Simulation summary

When LiNaTa2O6 (space group Amm2) is calculated with DFT-PBEsol, the electron effective mass is 0.46 m_e.
When TiMo3S6Te2 (space group P3m1) is calculated with optB86b-vdW, the density of states within about 0.4 eV of the Fermi level is 0.236 states/eV per atom.
We ran BEEF-vdW on Mn2Co3Si (space group Cmmm) (+3% biaxial strain in the (001) plane) and found that its density of states within about 0.4 eV of the Fermi level is 0.593 states/eV per atom, its spin polarisation near the Fermi level is 67.69 % and its largest spin moment on one atom is 3.112 μB.
When Zr3NiGe2Si2 (space group Pmm2) is calculated with MACE-MPA-0 (machine-learned potential), the lowest optical phonon at the zone centre (negative if imaginary) is 29.80 cm⁻¹.
When PbZnSSe (space group P6_3mc) is calculated with MACE-MPA-0 (machine-learned potential), the volume is 29 Å³/atom.
We ran DFT-PBEsol on CdZn6Se7 (space group R3m) and found that its hole mass (harmonic mean over directions) is 0.336 m_e, its shear modulus (Hill average) is 25.93 GPa, its Young's modulus (Hill average) is 68.34 GPa, its elastic constant C11 is 102.4 GPa and its elastic constant C12 is 43.97 GPa.
When HfSe3 (space group P2_1/m) (+2% uniaxial strain along [100], other dimensions held) is calculated with rev-vdW-DF2, the energy relative to the unstrained cell is 2.625 meV/atom and the uniaxial stress, positive in tension is 1.847 GPa.
When PdSnSe4 (space group C2/m) (started as C2/m) is calculated with rev-vdW-DF2, the bulk modulus is 42 GPa.
We ran r2SCAN+D3(BJ) on C6H8Cl6Cu2N4 (space group P-1) (-1.6% biaxial strain in the (001) plane) (remark: not the ground state) and found that its lattice constant a is 3.748 Å, its lattice constant b is 9.000 Å, its lattice constant c is 10.79 Å, its density is 2.433 g/cm³, its mean distance to the nearest neighbour is 1.429 Å and its shortest distance from Cl to its first shell of neighbours is 2.046 Å. Experiment gives C6H8Cl6Cu2N4 (P-1) a = 3.878, b = 9.271, c = 10.716 Å (single crystal, 293 K, single-crystal X-ray diffraction, on the paper's own axes).
When C2H8CdI2N4S2 (space group P2_1/c) is calculated with r2SCAN+D3(BJ), the volume is 15 Å³/atom. When it is measured, the volume is 15.94 Å³/atom (293 K, diffraction).
We ran SevenNet-0 (machine-learned potential) on Ir2Pt7 (space group P-31m) and found that its formation energy is 0.0 eV/atom.
When Ba3GeAlSn2 (space group Imm2) (-4.5% uniaxial strain along [100], other dimensions held) is calculated with DFT-r2SCAN, the mean distance to the nearest neighbour is 3.002 Å, the shortest distance from Al to its first shell of neighbours is 2.488 Å and the longest distance from Al to its first shell of neighbours is 2.662 Å.
We ran DFT-r2SCAN on BaCu2S2 (space group I4/mmm) (+1.5% uniaxial strain along [110], other dimensions held) (remark: doubtful: the differences between the cells may be largely numerical noise or rounding) and found that its lowest optical phonon at the zone centre (negative if imaginary) is 66.41 cm⁻¹.
When Cr3Rh4 (space group I4/mmm) (-3% biaxial strain in the (001) plane) is calculated with PET-OMat-S (machine-learned potential), the energy relative to the unstrained cell is 28.08 meV/atom and the mean in-plane stress, positive in tension is -12.31 GPa.
When Ca2AgBiS4 (space group P2/m) (on the lattice of Ca2AgBiSe4) is calculated with DFT-r2SCAN, the bulk modulus is 36 GPa.
We ran PET-OMAD-S+D3(BJ) (machine-learned potential) on CBr3F (space group Pnma) (at 3 GPa) and found that its volume is 21 Å³/atom.
When Y3ZrRh4 (space group P4/mmm) (+2% biaxial strain in the (001) plane, other dimensions held) is calculated with DFT-r2SCAN, the mean distance to the nearest neighbour is 2.926 Å, the shortest distance from Y to its first shell of neighbours is 2.965 Å and the longest distance from Y to its first shell of neighbours is 3.498 Å.
We ran SevenNet-0 (machine-learned potential) on Ca4Ni4Al (space group C2/m) (+1.5% biaxial strain in the (010) plane, other dimensions held) and found that its energy relative to the unstrained cell is 3.183 meV/atom and its mean in-plane stress, positive in tension is 1.594 GPa.
We ran DD-RSH-CAM on antiperovskite Li3SeH (+0.5% biaxial strain in the (111) plane) and found that its calculated smallest direct gap is 5.553 eV.
When La2NiVO6 (space group R-3) is calculated with r2SCAN+rVV10 (remark: doubtful: the run may have ended in a false, metastable or unconverged electronic or spin state), the calculated band gap is 0.0 eV.
We ran DFT-PBEsol on BeZnSi2As4 (space group P1) and found that its hole mass (harmonic mean over directions) is 0.217 m_e and its energy relative to the I-4 order is -0.951 meV/atom.
When TiTeSe2 (space group Pm) (+1.2% uniaxial strain along [100]) is calculated with r2SCAN+D3(BJ), the lattice constant a is 5.561 Å, the lattice constant b is 3.565 Å, the lattice constant c is 9.520 Å, the density is 5.937 g/cm³, the mean distance to the nearest neighbour is 2.573 Å and the shortest distance from Ti to its first shell of neighbours is 2.587 Å.
We ran DFT-PBEsol on FeO2Br (space group C2/m) and found that its density of states within about 0.4 eV of the Fermi level is 0.857 states/eV per atom and its largest spin moment on one atom is 3.638 μB.
We ran DFT-PBEsol on Cs2Sr2AsSb (space group P4mm) and found that its lattice constant a is 5.518 Å, its lattice constant c is 8.498 Å, its density is 4.092 g/cm³ and its mean distance to the nearest neighbour is 3.343 Å.